When rhombohedral Ga4I7 (R-3m) is calculated with r2SCAN, the orientationally averaged effective hole mass (harmonic average) is 1.123 m_0.
We ran Stillinger-Weber (force field) on an isolated sheet of MoWS4 (uniaxial strain of +1.5% parallel to the shortest primitive vector, no Poisson relaxation) and found that its strain energy is 2.270 meV per atom and its in-plane uniaxial stress (+ tensile, − compressive) is 1.693 N/m.
When filled skutterudite Os4EuSb12 is calculated with r2SCAN, the maximum local spin moment is 6.872 μB.
When triclinic NbTaP2 (P1) is calculated with PBEsol, the cell volume per atom is 15.5 Å3/atom.
We ran PBEsol on tetragonal CuAgY2Cl8 (P-4) and found that its ΔE_f is -1.65 eV per atom.
When orthorhombic B2NP (Cmm2) is calculated with GW (G0W0@PBE), the calculated minimum direct band gap is 2.013 eV.
We ran LDA on LaBiFe2O6 (R32) and found that its net spin moment is 0.55 μB/atom.
We ran LDA on rutile titanium dioxide (P42/mnm) (under uniaxial strain of +2% in the [001] direction) and found that its cell volume per atom is 10.1 Å3/atom. In experiments on unstrained TiO2 (P42/mnm), the volume is 10.41 Å³/atom (diffraction).
We ran LDA on MgIn2HfO6 (P-3m1) and found that its calculated minimum direct band gap is 1.410 eV.
We ran HSE06 on CuAu-ordered AlGaN2 ((110)-plane biaxial strain: +3%, cell clamped out of plane) and found that its calculated minimum direct band gap is 3.609 eV.
We ran SevenNet-0 (machine-learned potential) on orthorhombic Au3InO2 (Pmma) (remark: without LO-TO splitting) and found that its top zone-centre optical mode is 793 1/cm.
We ran PBEsol on rhombohedral FePd3 (R-3m) (at the lattice parameters of Ni3Fe) and found that its calculated energy gap is 0.00 eV. In experiments on unstrained FePd3 (Pm-3m), the band gap is 0 eV (a metal, no gap).
When tetragonal BiMgRb (P4/nmm) is calculated with PET-OMAD-S (machine-learned potential), the ΔE_f is -0.49 eV per atom.
We ran PET-OMat-S+D3(BJ) (machine-learned potential) on rhombohedral GaInSeTe (R3m) ((0001)-plane biaxial strain: +2.4%, cell clamped out of plane) and found that its lowest zone-center optical phonon frequency (negative if imaginary) is 39.52 1/cm.
When W2MoSi6 (C222) (-1.5% uniaxial strain along [001]) is calculated with PBEsol, the strain energy is 3.599 meV per atom and the applied uniaxial stress (σ > 0 for tension) is -5.787 GPa.
When triclinic SiGeO4 (P1) is calculated with r2SCAN, the effective mass of electrons is 0.58 m_0.
When rhombohedral AlLuSc2O6 (R3) is calculated with SevenNet-l3i5 (machine-learned potential), the elastic stiffness c44 is 81.99 GPa, the ν_H is 0.295, the isotropic aggregate V_P is 6.966 km s⁻¹, the S-wave velocity of the polycrystalline material is 3.753 km s⁻¹ and the Debye temperature (elastic) is 554.4 K.
When hexagonal WPBr (P-6m2) is calculated with PBE+D3(BJ), the cell volume per atom is 17.8 Å3/atom.
When SrMnSb2 (I-4m2) (at 8 GPa) is calculated with r2SCAN, the net spin moment is 0.00 μB/atom.
When cubic NiHfGe (F-43m) (+2% (001) biaxial strain) is calculated with PBEsol, the calculated density is 10.37 g cm⁻³, the avg. NN distance r_NN is 2.526 Å, the minimum first-shell distance around Hf is 2.526 Å, the d_max from Hf to its first coordination shell is 2.526 Å and the relative change in the (001) interplanar spacing is -1.380 %.
We ran SevenNet-l3i5 (machine-learned potential) on hexagonal InAg4 (P-6m2) ((0001)-plane biaxial strain: +3.6%, cell clamped out of plane) and found that its strain energy is 20.59 meV per atom and its mean in-plane stress (negative in compression) is 4.146 GPa.
When monoclinic PtVS4 (P2/m) is calculated with PBE+D3(BJ), the ΔE_f is -0.61 eV per atom.
We ran PBE0@PBE on rhombohedral NbLiS3 (R3c) (-3% (0001) biaxial strain) and found that its calculated minimum direct band gap is 2.511 eV.
We ran PET-OMAD-S+D3(BJ) (machine-learned potential) on an isolated sheet of zirconium disulfide (remark: without LO-TO splitting) and found that its top zone-centre optical mode is 343 1/cm.
We ran PBEsol on orthorhombic NiCoFe3 (Fmm2) (-3.6% (100) biaxial strain) and found that its spin polarization near the Fermi level is -40.33 %, its maximum local spin moment is 2.517 μB, its strain energy is 8.547 meV per atom and its mean in-plane stress (negative in compression) is -2.515 GPa.
When Ti (P6/mmm) is calculated with PET-MAD-S 1.6 (machine-learned potential), the cell volume per atom is 17.1 Å3/atom. When Ti (P63/mmc) is measured, the volume is 17.64 Å³/atom (diffraction).
When open-framework silicon (Si24) (under uniaxial strain of -1.2% in the [010] direction) is calculated with HSE06@PBE, the calculated energy gap is 0.98 eV. Measurements on unstrained Si (open-framework Si24, Cmcm) find a band gap of 1.3 eV (quasidirect).
We ran PBE on monoclinic Ag5In3O4 (C2/m) and found that its DOS within ~0.4 eV of E_F is 0.224 states/eV per atom.
We ran PET-MAD-S 1.6 (machine-learned potential) on GaAl4Sb5 (Imm2) and found that its cell volume per atom is 29.4 Å3/atom.
When hexagonal Fe3Li2TeO8 (P63mc) (+2.25% (0001) biaxial strain) is calculated with r2SCAN, the cell volume per atom is 10.8 Å3/atom.
We ran SevenNet-l3i5 (machine-learned potential) on Hg2Zn5S6Te (R3m) and found that its G_Hill is 18.14 GPa, its E_Hill is 49.25 GPa, its elastic stiffness c11 is 83.38 GPa, its elastic stiffness c12 is 43.75 GPa, its elastic stiffness c13 is 40.46 GPa and its elastic stiffness c33 is 105.7 GPa.
We ran PBE on cubic HfGe (F-43m) and found that its avg. NN distance r_NN is 2.646 Å, its lattice constant a is 6.110 Å and its average distance from the Hf site to its 4 nearest neighbors is 2.646 Å.